First-principles data

## CsSnBrI2 perovskite (space group P4/mmm), -1.5% biaxial strain in the (001) plane
rev-vdW-DF2 results
calculated minimum direct energy gap: 0.411 eV
observed: CsSnBrI2 (alloy, Pm-3m): band gap 1.37 eV (film, optical absorption onset)

## Sc2MgGeO6 (space group #14), at p = 10 GPa
r2SCAN+D3(BJ) results
calculated minimum direct energy gap: 5.233 eV

## ZrHfGe2O8 (space group #82)
HSE06@PBE results
calculated minimum direct energy gap: 6.029 eV

## BiGe2SbS5, two-dimensional structure
PW91 results
calculated minimum direct energy gap: 0.833 eV

## HfSi2O6 (space group C222)
HSE06 hybrid DFT results
calculated minimum direct energy gap: 6.836 eV

## Pb4SSeTe2 (space group Pmm2), +1.6% biaxial strain in the (001) plane
HSE06 hybrid DFT results
remark: doubtful: the step to a band edge, which was taken from another method's bands, may not hold here
calculated minimum direct energy gap: 1.063 eV

## Mg3ZnO4 (magnesium zinc oxide) (space group #65), +1% strain applied along the [100] axis
DFT (PBE) results
calculated minimum direct energy gap: 3.136 eV

## Al4PN3 (space group #215)
HSE06 hybrid DFT results
remark: doubtful: the step to a band edge, which was taken from another method's bands, may not hold here
calculated minimum direct energy gap: 0.659 eV

## RbSrI3 (rubidium strontium iodide) (space group #62)
B3LYP results
calculated minimum direct energy gap: 5.056 eV

## zinc-blende CuCl (space group F-43m), +1.5% biaxial strain in the (110) plane
DFT (PBE) results
calculated minimum direct energy gap: 0.476 eV
observed: unstrained CuCl (F-43m): band gap 3.4 eV

## MgZnO2 (magnesium zinc oxide) (space group #156)
HSE06@PBE results
calculated minimum direct energy gap: 3.306 eV
observed: MgZnO2 (alloy, P63mc): band gap 4.5 eV (film)

## GaBP2 (space group #160)
DFT-LDA results
calculated minimum direct energy gap: 1.273 eV

## CuGaHfTiO6 (space group R3)
PBE0 results
calculated minimum direct energy gap: 3.081 eV

## Ti3GeO8 (space group #65), +2.4% (010) biaxial strain, out-of-plane dimension fixed
optB88-vdW results
calculated minimum direct energy gap: 1.334 eV

## Ti2Se3S3, two-dimensional structure, constrained to the Hf2Se3S3 lattice
PBE+SOC results
calculated minimum direct energy gap: 0.337 eV

## InAl5N6 (space group Cm), +2.4% biaxial strain in the (100) plane, other dimensions held
r2SCAN meta-GGA results
calculated minimum direct energy gap: 2.991 eV

## B2PN (space group #115)
GFN1-xTB (tight binding) results
calculated minimum direct energy gap: 3.319 eV

## BaTiO3 (space group C2221), +1.5% uniaxial strain along [001], other dimensions held
PBEsol0 results
calculated minimum direct energy gap: 4.441 eV
observed: unstrained BaTiO3 (tetragonal, P4mm): smallest direct gap 3.05 eV (single crystal, 298 K, from k^2 extrapolation, optical absorption edge)

## HfZrO4 (hafnium zirconium oxide) (space group #115), -1% (001) biaxial strain
HSE06@PBE results
calculated minimum direct energy gap: 6.428 eV

## Sr2BiTaO6 (space group R-3)
PBE0 results
calculated minimum direct energy gap: 4.185 eV

## cubic TaBiBa2O6 (space group #225), -0.8% (001) biaxial strain
HSE06 hybrid DFT results
calculated minimum direct energy gap: 3.728 eV
observed: TaBiBa2O6 (R-3): band gap 3.2 eV (film, 40 nm, optical absorption)

## SnMg2GeO6 (space group #146), at p = 8 GPa
r2SCAN+D3(BJ) results
calculated minimum direct energy gap: 4.375 eV

## 6H-SiC (space group P63mc), started as P63mc (form 1)
GW (G₀W₀@PBE) results
calculated minimum direct energy gap: 4.056 eV
observed: SiC (3C, F-43m): smallest direct gap 6.0 eV (298 K)

## CdF2, sheet, +2% biaxial strain in its plane
r2SCAN meta-GGA results
calculated minimum direct energy gap: 4.544 eV